We ran DFT (r2SCAN) on the (100) surface of NaCuSe [P4/nmm] (8.1 Å film) and found that its surface energy is 0.46 J/m2.

We ran PBE0 on Al-site Pb (next to 4 As) in Al4PAs3 [Pmm2] (Pb doping level: 6.25%) (remark: doubtful: the k-mesh, or the interpolation on it, may be too coarse) and found that its calculated widest gap near the Fermi level is 1.400 eV, its calculated gap between filled and empty levels is 0.000 eV, its net spin moment of the cell is 0.251 μB and its largest spin moment on one atom is 0.028 μB.

We ran HSEsol on Ge-site As (site 1 of 2) in Si3Ge2Sn [P3m1] (As doping level: 12.5%) and found that its calculated gap between filled and empty levels is 0.000 eV.

We ran MACE-MPA-0 (machine-learned potential) on a β-cristobalite silica(110) slab [I-42d] (5.3 Å thick film) and found that its surface energy is 1.23 J/m2. Measurements on SiO2 (phase not stated) find a mean surface energy of 0.287 J/m² (surface free energy in vacuo).

When a CdZn4S4Te(11-20) slab [R3m] (6.0 Å thick film) is calculated with PBE+D3(BJ), the calculated band gap is 2.12 eV.

When an isolated sheet of MoTeSe [C2/m] (thickness of 2 layers) is calculated with HSE06@PBE, the electron affinity is 3.53 eV.

When an iron(001) slab [Fm-3m] (5.5 Å thick film) is calculated with DFT (PBEsol) (remark: doubtful), the surface energy is 2.98 J/m2. In the lab, Fe (phase not stated) shows a mean surface energy of 2.1 J/m² (generally measured just below melting point).

We ran PET-OMat-S (machine-learned potential) on KBiS2 [R-3m] and found that its volume is 27.8 Å³/atom. In experiments on it, the volume is 27.18 Å³/atom (293 K, diffraction).